Simulation summary

With r²SCAN, of the electrons alone, at long wavelengths, we obtain for RbBe2F5 [P321] a refraction index of 1.346 and a n_max − n_min of 0.008. In experiments on RbBe2F5 (phase not stated), the refractive index is 1.332 (mean index). Calculations on Lu3In2Ga7O18 [Cm] with r2SCAN yield a crystallographic density D_x of 6.88 g/cc and a cohesive energy E_c of 5.42 eV/atom. Calculations on L12 Mg3In [Pm-3m] with r2SCAN yield a plasma energy ħω_p (r2SCAN) of 7.82 eV, a line resistivity at 8 nm linewidth and 300 K (square cross-section, r2SCAN) of 17.7 uOhm cm, a ρ_ph(77 K) from Ziman's formula with r2SCAN of 1.08 uOhm cm, a phonon-limited temperature coefficient of resistivity α (r2SCAN, 300 K) of 0.357 % per K, a Drude relaxation time at room temperature (r2SCAN) of 13.0 fs and a maximum-to-minimum directional resistivity ratio from the r²SCAN functional of 1. Calculations on TiGeF6 [R-3] with HSE06 yield a calculated smallest direct gap of 3.92 eV. Calculations on CaNi2P2 [I4/mmm] with r2SCAN yield a net magnetization of 0.0 μB per atom. With r²SCAN+rVV10, we obtain for demicheleite-(Cl) (BiSCl) an E_f of -0.8 eV/atom. Experiment gives it a formation enthalpy of -208 kJ/mol (give or take 0.023, at 298 K, from decomposition pressures). With r²SCAN+rVV10, we obtain for AlOs(CN)5 [Imm2] a net magnetization of 0.0 μB per atom. With HSE06, on the structure from r²SCAN, we obtain for LiBi(CO3)2 [Pmc2_1] an optical dielectric constant ε_∞ calculated with HSE06 of 3.14. With r2SCAN, we obtain for YNiGa2 [Cmcm] an E_f of -0.7 eV/atom. Calculations on KNa3Mg4(BO3)4 [R3] with r2SCAN yield an average volume per atom of 12 Å^3/atom. Calculations on CaMg2Sb2 [P-3m1] with r2SCAN yield an average volume per atom of 29 Å^3/atom. When it is measured, the volume is 28.51 Å³/atom (diffraction). With r²SCAN+rVV10, we obtain for Mg2PdIn2 [P4/mmm] an E_f of -0.4 eV/atom. With r2SCAN, we obtain for Si3P2 [C2/m] an average volume per atom of 21 Å^3/atom. Calculations on Cu5Zn4Ga [P4/nmm] with r2SCAN yield an E_f of -0.1 eV/atom. Calculations on YOBr [R-3m] with r²SCAN+rVV10 yield an average volume per atom of 21 Å^3/atom. Calculations on InTeCl [P21/c] with r²SCAN+rVV10 yield an E_f of -0.9 eV/atom. Calculations on KAsO2 [Ama2] with HSE06 yield a net magnetization of 0.0 μB per atom. With HSE06+D3, we obtain for CsCrCl3 [I4/mcm] a calculated smallest direct gap of 3.05 eV and a crystallographic density D_x of 3.72 g/cc. Calculations on RuPtP [F-43m] with r2SCAN yield a crystallographic density D_x of 12.57 g/cc, a decomposition energy ΔE_d (compound minus competing phases) of 30 meV/atom, a cohesive energy E_c of 5.66 eV/atom and an electronic DOS g(E_F) of 0.32 per eV per atom. With PBEsol, we obtain for Sc2PtAg [Fm-3m] an average volume per atom of 18 Å^3/atom. Calculations on Li2TiTeO6 [Pnn2] with HSE06 yield a static k value of 22. Calculations on B20 PtGa (compare: structure) with LDA against the same structure yield a relative energy ΔE_LDA with respect to the trial's reported lower-energy structure of -14 meV/atom. Calculations on K2In2Al3F13 [P-1] with G0W0 with the Bethe-Salpeter equation (from r²SCAN) yield a lowest direct exciton energy (G0W0+BSE) of 3.42 eV and a calculated binding energy of the exciton associated with the optical gap of 1.04 eV. Calculations on PbLa2SbTe2 [P-4m2] with r2SCAN yield an E_f of -1.4 eV/atom. Calculations on NaMgSc(CN2)F4 [Pnma] with r2SCAN yield an average volume per atom of 13 Å^3/atom. With PBEsol, at 300 K with vibrations, we obtain for Rh3Pb7 [Im-3m] a finite-temperature volume V at room temperature (DFT-PBEsol, vibrations included) of 23.46 Å^3/atom. Calculations on Sc2AsTe [P6_3/mmc] with r2SCAN yield a line resistivity at 8 nm linewidth and 300 K (square cross-section, r2SCAN) of 30.0 uOhm cm. Calculations on Li6NBr2F [Fm-3m] with r²SCAN+D4 yield a net magnetization of 0.0 μB per atom. With r²SCAN+rVV10, we obtain for LiInI [P4/nmm] a crystallographic density D_x of 5.07 g/cc, a decomposition energy ΔE_d (compound minus competing phases) of 62 meV/atom, a cohesive energy E_c of 2.76 eV/atom and an electronic DOS g(E_F) of 0.14 per eV per atom. Calculations on CsRbCd2F6 [P4/mmm] with r²SCAN+rVV10 yield a crystallographic density D_x of 5.36 g/cc, a decomposition energy ΔE_d (compound minus competing phases) of -1 meV/atom and a cohesive energy E_c of 3.72 eV/atom. With r²SCAN, with a core hole, we obtain for RhSi2P2 [P2_1/c] (element: Rh) a site-averaged rhodium 3d5/2 XPS binding energy calculated with a core hole of 307.94 eV and a largest Rh 3d5/2 core-level shift between any two sites of 0.00 eV. Calculations on CsBaIF2 [I4mm] with r2SCAN yield an ε_∞ of 2.76, a min. optical phonon freq. of 51 cm⁻¹ and a maximum vibrational wavenumber of 300 cm⁻¹.